DFT results

CuNbO3 (C2/m); DFT-PBEsol; atomic volume: 14 Å³/atom; vs measured: volume = 13.54 Å³/atom (diffraction)
Au3GaSb2 (I4/mmm); DFT-r2SCAN; calculated bandgap: 0.0 eV
BaGa2O4 (P21); vdW-DF2; atomic volume: 17 Å³/atom
TaVMoRu (P4mm), (100) plane strained biaxially by +0.5%; r²SCAN-L; density of states N(E) averaged over approximately E_F ± 0.2 eV: 0.426 states/eV per atom; ⟨v_F⟩: 3.643 10⁵ m/s; strain energy E_s: 1.017 meV per atom; mean in-plane stress σ_∥ (positive = tensile): 2.369 GPa